First-principles data

AgC₄N₃ in Ima2, N-site Ge (site 1 of 2), substituted fraction x = 1/12 by HSE06+D3(BJ) (remark: doubtful: a hybrid seldom loses a moment, so this one has probably kept a false state from its start) -> calculated width of the largest electronic gap close to E_F 2.443 eV, calculated energy of the lowest unoccupied state relative to the highest occupied state 0.000 eV, total spin moment m_s of the cell 0.000 μ_B, maximum local spin moment 0.000 μ_B
hexagonal GaO₃Y in P6₃cm, Ga-site Nb, substituted fraction x = 1/6 by r²SCANh -> calculated width of the largest electronic gap close to E_F 2.112 eV, calculated energy of the lowest unoccupied state relative to the highest occupied state 2.097 eV
AgC2N3 in Pnma by r²SCAN -> calculated width of the largest electronic gap close to E_F 3.863 eV, calculated energy of the lowest unoccupied state relative to the highest occupied state 3.863 eV
LaO₅SiY in Pc, Si-site Sb (site 1 of 2), substituted fraction x = 1/4 by r²SCAN+rVV10 -> calculated width of the largest electronic gap close to E_F 2.044 eV, calculated energy of the lowest unoccupied state relative to the highest occupied state 0.983 eV
HfZrO4 in I41md by optB88-vdW -> calculated width of the largest electronic gap close to E_F 4.305 eV, calculated energy of the lowest unoccupied state relative to the highest occupied state 4.305 eV
F₆GeSr in R-3, neutral F self-interstitial, 32-atom simulation cell by PBEsol+U -> calculated width of the largest electronic gap close to E_F 4.796 eV, calculated energy of the lowest unoccupied state relative to the highest occupied state 1.256 eV
ZrTiFe2Ir2Al2 in P-4m2, Ru substituting for Fe, 1 in 8 by HSE -> calculated width of the largest electronic gap close to E_F 1.515 eV, calculated energy of the lowest unoccupied state relative to the highest occupied state 1.515 eV
Rh2O3(II)-type Fe₂O₃, O-site C (site 1 of 2), substituted fraction x = 1/24 by HISS (remark: doubtful: the run may have ended in a false, metastable or unconverged electronic or spin state) -> calculated width of the largest electronic gap close to E_F 2.161 eV, calculated energy of the lowest unoccupied state relative to the highest occupied state 2.161 eV, total spin moment m_s of the cell 50 μ_B [experiment: Fe2O3 (hematite, R-3c): band gap 2.1 eV (n-type)]
Cd₂O₇P₂ in P-1, neutral vacant O site (site 1 of 7), 44-atom simulation cell by HSE12s+SOC -> calculated width of the largest electronic gap close to E_F 4.121 eV, calculated energy of the lowest unoccupied state relative to the highest occupied state 4.121 eV
wolframite-type MgMoO₄, Mg-site Hf, substituted fraction x = 1/4 by HSE -> calculated width of the largest electronic gap close to E_F 2.219 eV, calculated energy of the lowest unoccupied state relative to the highest occupied state 1.238 eV, total spin moment m_s of the cell 2 μ_B, maximum local spin moment 0.573 μ_B [experiment: MgMoO4 (C2/m): optical gap 4.97 eV (the energy at which the edge's Urbach tails converge, from 100 to 500 K, by optical absorption, on a single crystal)]
MgSe₂TeZn₂ in Imm2, Mg-site Ag, substituted fraction x = 1/5 by DD-RSH-CAM -> calculated width of the largest electronic gap close to E_F 1.279 eV, calculated energy of the lowest unoccupied state relative to the highest occupied state 0.928 eV, total spin moment m_s of the cell 1 μ_B, maximum local spin moment 0.232 μ_B
Pb₄SSeTe₂ in P2/m, neutral vacant Pb site (next to 2 S, 1 Se and 3 Te), 32-atom simulation cell by GGA-PBEsol -> calculated width of the largest electronic gap close to E_F 0.537 eV, calculated energy of the lowest unoccupied state relative to the highest occupied state 0.000 eV
Cl₈Mn₃Na₂ in R-3m by HSE -> calculated width of the largest electronic gap close to E_F 4.751 eV, calculated energy of the lowest unoccupied state relative to the highest occupied state 4.751 eV, maximum local spin moment 4.567 μ_B
GeSb₂Te₄ in R3m, Sb-site Lu (site 1 of 2), substituted fraction x = 1/8 by rSCAN -> calculated width of the largest electronic gap close to E_F 0.334 eV, calculated energy of the lowest unoccupied state relative to the highest occupied state 0.334 eV
CdHgMgS₃ in Cm by r²SCAN+D4 -> calculated width of the largest electronic gap close to E_F 1.464 eV, calculated energy of the lowest unoccupied state relative to the highest occupied state 1.464 eV
I₁₀La₆Os in P-1, neutral Os self-interstitial, 34-atom simulation cell by HSE -> calculated width of the largest electronic gap close to E_F 0.423 eV, calculated energy of the lowest unoccupied state relative to the highest occupied state 0.423 eV, total spin moment m_s of the cell 2 μ_B, maximum local spin moment 0.153 μ_B
Ga₂O₃ in P6₃/mmc, neutral vacant O site (4-fold site), 40-atom simulation cell by HSE -> calculated width of the largest electronic gap close to E_F 2.514 eV, calculated energy of the lowest unoccupied state relative to the highest occupied state 2.514 eV [experiment: undoped Ga2O3 (beta, monoclinic, C2/m): band gap 4.6 eV (powder, 300 K, diffuse reflectance)]
CuGd₃S₇Sn in P6₃, neutral vacant S site (site 1 of 3), 24-atom simulation cell by HSE -> calculated width of the largest electronic gap close to E_F 2.573 eV, calculated energy of the lowest unoccupied state relative to the highest occupied state 2.573 eV, total spin moment m_s of the cell 42 μ_B, maximum local spin moment 6.870 μ_B
PbCd2Te3 in Cm, neutral Te vacancy (site 2 of 6), 36-atom cell by r²SCAN -> calculated width of the largest electronic gap close to E_F 1.194 eV, calculated energy of the lowest unoccupied state relative to the highest occupied state 1.194 eV
CuS₈Sc₅ in F-43m by HSE -> calculated width of the largest electronic gap close to E_F 2.095 eV, calculated energy of the lowest unoccupied state relative to the highest occupied state 2.095 eV
AsCuLi₂S₄ in I-42m, Li-site Cd, substituted fraction x = 1/8 by vdW-DF3-opt1 -> calculated width of the largest electronic gap close to E_F 0.594 eV, calculated energy of the lowest unoccupied state relative to the highest occupied state 0.000 eV
ilmenite O₃SnZn by HSE -> calculated width of the largest electronic gap close to E_F 3.422 eV, calculated energy of the lowest unoccupied state relative to the highest occupied state 3.422 eV [experiment: band gap 3.7 eV (powder, optical absorption)]
BaSn₂Te₃ in Pmc2₁ by GGA-PBEsol -> calculated width of the largest electronic gap close to E_F 0.467 eV, calculated energy of the lowest unoccupied state relative to the highest occupied state 0.467 eV
SSe₃Sn₂ in Pmn2₁ by vdW-DF -> calculated width of the largest electronic gap close to E_F 0.733 eV, calculated energy of the lowest unoccupied state relative to the highest occupied state 0.733 eV